Compound & Space group & Case & Theory & Remark & Result & experiment \\
\hline
TiNb3C3 & R3m & neutral C vacancy (site 2 of 3), 28-atom cell & DFT (r2SCAN) & - & density of states within about 0.4 eV of the Fermi energy 0.451 states/eV per atom & - \\
Mn2Cr3V3 & No. 47 & Co(Cr) (next to 2 Cr and 6 V), 1 of 12 replaced & DFT (r2SCAN) & doubtful & spin polarisation near the Fermi level -42.47 %; total spin moment m_s of the cell 0.519 Bohr magnetons; highest spin magnetic moment among all atomic sites 2.745 Bohr magnetons & - \\
TlCoBiCl6 & P312 & (11-20) surface, 6.7 Å film & r²SCAN+rVV10 & doubtful: it includes the strain energy of another functional's geometry & surface energy 0.13 J m-2 & - \\
GaY8P3Se4 & No. 166 & Te(Se) (site 2 of 2), 1 of 8 replaced & hybrid DFT (HSE06) & - & ΔE_sub 1.05 eV & - \\
2H-CdI2 & No. 164 & sheet, 3-layer stack & DFT (r2SCAN) & - & EA 3.78 eV & - \\
Zr5N5O2 & No. 12 & Vac(Zr)^0 (next to 5 N and 1 O), 36-atom simulation cell & BLYP & doubtful: the average over energy may be far from the value at the Fermi level itself, and can even change the other way & density of states within about 0.4 eV of the Fermi energy 0.093 states/eV per atom & - \\
PdPS & No. 60 & sheet, 2-layer stack & SCAN+rVV10 & - & ionization potential (IP) 5.99 eV & - \\
ordered Zr0.25Ti0.75SiO4 & No. 5 & - & hybrid DFT (HSE06) & doubtful: it includes the strain energy of another functional's geometry & energy of mixing ΔE_mix (reference states: ZrSiO4 and TiSiO4, both in space group I41/a) 14.16 meV/atom & - \\
LiMnPO4 & Cmcm & Cu substituting for Mn, 1 in 4 & hybrid DFT (HSE06) & not the ground state & calculated largest energy gap near the Fermi level 3.208 eV; calculated energy of the lowest unoccupied state relative to the highest occupied state 0.817 eV; total spin moment m_s of the cell 16 Bohr magnetons; highest spin magnetic moment among all atomic sites 4.598 Bohr magnetons & - \\
SnPt2(100) slab & No. 139 & 7.8 Å thick layer & hybrid DFT (HSE06) & doubtful: it includes the strain energy of another functional's geometry & surface energy 1.39 J m-2 & - \\
Mg2C3 & Pnnm & - & DFT (r2SCAN) & - & a-axis length 5.264 angstrom; cell length b 6.402 angstrom; c lattice constant 3.717 angstrom & a = 5.279 Å (powder X-ray diffraction, on the paper's own axes) \\
Sn6Se11S & Cm & - & r²SCAN+D3(BJ) & doubtful & hole eff. mass (directional harmonic avg.) 0.573 m_0 & - \\
Cu3InO2 & No. 64 & - & DFT-PBEsol & - & V/N 15.5 Å³ per atom & - \\
ordered Si0.5Sn0.5(001) slab & No. 95 & 7.4 Å thick hydrogen-passivated film & MS-B86bl & - & ionization potential (IP) 5.30 eV & - \\
RhSi2 & No. 64 & Si(i)^0, 48-atom simulation cell & DFT-PBEsol & - & density of states within about 0.4 eV of the Fermi energy 0.274 states/eV per atom & - \\
LaSrPSe & No. 160 & Sr(La)^0, pure-element reservoirs, 28-atom supercell & MS0 & doubtful: it includes the strain energy of another functional's geometry & E_form 1.93 eV & - \\
WTaSe3Te & No. 44 & Vac(W)^0, pure-element reservoirs, 24-atom supercell & MACE-MPA-0 (machine-learned potential) & doubtful: it includes the strain energy of another functional's geometry & E_form 2.21 eV & - \\
SnHfS4 & No. 156 & Lu(Hf) (site 1 of 2), 1 of 6 replaced & r²SCAN+D3(BJ) & - & calculated largest energy gap near the Fermi level 0.885 eV; calculated energy of the lowest unoccupied state relative to the highest occupied state 0.000 eV & - \\
ordered GeSe0.5Te0.5 & No. 26 & sheet, 1L & hybrid DFT (HSE06) & - & calculated E_gap 1.29 eV & - \\
Sn3CuPd12 & No. 123 & Bi(Sn) (site 1 of 2), 1 of 6 replaced & r²SCAN+SOC & doubtful: it includes the strain energy of another functional's geometry & ΔE_sub 1.19 eV & - \\
ordered Rb0.2Na0.8I(010) slab & No. 12 & 6.9 Å thick layer & hybrid DFT (HSE06) & - & mean distance to the closest neighbouring atom 3.214 angstrom; film thickness t from the outermost nuclear positions 5.426 angstrom; smallest interatomic separation 3.086 angstrom & - \\
AlCo2Ti2(100) slab & No. 127 & 6.8 Å thick layer & DFT (LDA) & - & density of states within about 0.2 eV of the Fermi energy 1.075 states/eV per atom & - \\
Y2CoAg & P4/mmm & Al substituting for Co, 1 in 8 & DFT-PBEsol & doubtful & total spin moment m_s of the cell 4.344 Bohr magnetons & - \\
TiFeNiAl & F-43m & - & DFT (r2SCAN) & - & a-axis length 5.838 angstrom & - \\